Q: What does r²SCAN give for InGa5Sb3As3 (Pmm2, No. 25)?
A: The lattice constant a is 4.219 Å, the lattice constant b is 12.78 Å, the lattice constant c is 5.933 Å, the density is 5.469 g/cm³, the mean distance to the nearest neighbour is 2.540 Å and the mean distance from As to its 4 nearest neighbours is 2.507 Å.

Task: estimate the r²SCAN result for P substituting for S (site 3 of 3) in Zn5S3Te2 (R3m) (1 in 12).
Answer: lattice constant a 3.998 Å, lattice constant c 49.64 Å, mean distance from the doped site to its 4 nearest neighbours 2.301 Å and change in volume per atom -0.484 %

Task: estimate the HSE06 result for Sb substituting for P (Sb_P) in K2P2O5F2 (C2/c, No. 15) (1 in every 8 substituted).
Answer: lattice constant a 13.02 Å, lattice constant b 7.964 Å, lattice constant c 7.328 Å, mean distance from the doped site to its 4 nearest neighbours 1.864 Å and change in volume per atom 3.185 %

Task: estimate the r²SCAN result for As substituting for Fe (As_Fe) in CuAl2-type Fe2B (1 in every 16 substituted).
Answer: lattice constant a 5.132 Å, lattice constant c 4.218 Å, mean distance from the doped site to its 15 nearest neighbours 2.556 Å and change in volume per atom 1.224 %

In the lab, NaBaBO3 (C2/m) shows a = 9.561, b = 5.561, c = 6.173 Å (diffraction, on the paper's own axes).
Q: What does GGA-PBEsol give for NaBaBO3 (C2/m, No. 12)?
A: The lattice constant a is 9.550 Å, the lattice constant b is 5.551 Å, the lattice constant c is 6.160 Å, the density is 4.520 g/cm³, the mean distance to the nearest neighbour is 1.778 Å and the β of the conventional cell is 99.58 °.

Task: estimate the r²SCAN result for Ga5Al3Sb8 (Cm, No. 8).
Answer: lattice constant a 15.07 Å, lattice constant b 8.703 Å and lattice constant c 7.526 Å

Q: What does r²SCAN give for Mg3Y3CuSi2 (P-62m, No. 189)?
A: The lattice constant a is 7.186 Å and the lattice constant c is 4.270 Å.

As measured, Cs2NiP2S6 (P21/c) has a = 5.957 Å (single crystal, single-crystal X-ray diffraction, on the paper's own axes).
Task: estimate the HSE06 result for Cs2NiP2S6 (P2_1/c, No. 14).
Answer: lattice constant a 5.997 Å, lattice constant b 12.98 Å and lattice constant c 9.532 Å

Q: What does GGA-PBEsol give for Mg5PdZn2 (Fmmm)?
A: The lattice constant a is 9.798 Å, the lattice constant b is 9.890 Å and the lattice constant c is 12.18 Å.

Task: estimate the r²SCAN result for Te substituting for Nb (Te_Nb) in ferroelectric LiNbO3 (R3c, No. 161) (dopant: Te, 25%).
Answer: lattice constant a 5.149 Å, lattice constant c 13.93 Å, mean distance from the doped site to its 6 nearest neighbours 2.044 Å and change in volume per atom 0.763 %

Task: estimate the r²SCAN result for Ge substituting for As in a sheet of MnAsS4 (1 in 6).
Answer: lattice constant a 3.400 Å, lattice constant b 5.942 Å, height between the outermost atoms 2.720 Å, mean distance from the doped site to its 6 nearest neighbours 2.403 Å and change in area per atom -0.102 %

Task: estimate the r²SCAN result for Ta substituting for Sn in chalcopyrite ZnSnAs2 (I-42d) (1 in 8).
Answer: lattice constant a 5.856 Å, lattice constant c 11.75 Å, mean distance from the doped site to its 4 nearest neighbours 2.506 Å and change in volume per atom -0.559 %

Task: estimate the GGA-PBEsol result for S substituting for Se (S_Se) in a sheet of SbSeCl (1 in every 10 substituted).
Answer: lattice constant a 3.906 Å, lattice constant b 13.43 Å, height between the outermost atoms 3.338 Å, mean distance from the doped site to its 3 nearest neighbours 2.602 Å and change in area per atom -0.353 %

Q: What does r²SCAN give for CaMg8Al4 (C2/m, No. 12)?
A: The lattice constant a is 11.44 Å, the lattice constant b is 9.966 Å and the lattice constant c is 5.623 Å.

Task: estimate the r²SCAN result for Sr2Pd3AgBi4 (P-4m2, No. 115).
Answer: lattice constant a 4.814 Å and lattice constant c 11.29 Å

Q: What does r²SCAN give for CuGa4AlO8 (F-43m)?
A: The lattice constant a is 8.272 Å.